RuB in P-6m2, -1% biaxial strain in the (10-10) plane / DFT-r2SCAN / lattice parameter c: 2.817 Å / density: 9.367 g/cc / mean distance to the closest neighbouring atom: 2.164 Å / distance from ruthenium to the closest atom in its first coordination shell: 2.164 Å / longest Ru bond length in the first coordination shell: 2.172 Å / lattice strain Δd/d0 of the (10-10) planes: 0.660 %; vs expt.: unstrained RuB (P-6m2): a = 2.851, c = 2.855 Å (experimental value quoted from the source's ref. 10)
Sn2CGe in No. 160 / DFT-HSE06 / density of states within about 0.2 eV of the Fermi energy: 0.077 states/eV per atom